{"compound": "Mg₂Au", "space_group": "Pnma", "method": "r2SCAN", "volume [Å3/atom]": 19, "measured": "volume = 19.01 Å³/atom (diffraction)"}
{"compound": "BaPdAl₃", "space_group": "I4mm", "method": "r2SCAN", "volume [Å3/atom]": 22}
{"compound": "ordered Rb₁.₅K₀.₅TlCl₃", "space_group": "C2/m", "method": "r2SCAN+rVV10", "volume [Å3/atom]": 33}
{"compound": "TiTaMn₂Ir₂Al₂", "space_group": "P4̄m2", "method": "r2SCAN", "volume [Å3/atom]": 14}
{"compound": "Sr₆V₉O₂S₂₂", "space_group": "P1̄", "method": "r2SCAN", "volume [Å3/atom]": 21, "measured": "Sr6V9O2S22 (R-3): volume = 20.01 Å³/atom (diffraction)"}
{"compound": "Pr₂MoO₆", "space_group": "I4₁/acd", "method": "r2SCAN", "volume [Å3/atom]": 15, "measured": "Pr2MoO6 (I-4c2): volume = 14.28 Å³/atom (295 K, diffraction)"}
{"compound": "Li₂Ca₂Si₂O₇", "space_group": "P6₁22", "method": "r2SCAN", "volume [Å3/atom]": 12, "measured": "volume = 11.90 Å³/atom (295 K, diffraction)"}
{"compound": "Mg₅Au₂Bi₂", "space_group": "Cmce", "method": "r2SCAN", "volume [Å3/atom]": 23}
{"compound": "TlInGa2I4", "space_group": "P2/m", "method": "r2SCAN+rVV10", "volume [Å3/atom]": 38}
{"compound": "Sc₃RhAl₃Si₂", "space_group": "P6̄2m", "method": "r2SCAN", "volume [Å3/atom]": 17}
{"compound": "Na₇Ba₁₄CaN₆", "space_group": "R3̄c", "method": "r2SCAN+rVV10", "volume [Å3/atom]": 42}
{"compound": "ZnF₆", "space_group": "P1̄", "method": "r2SCAN+rVV10", "volume [Å3/atom]": 12}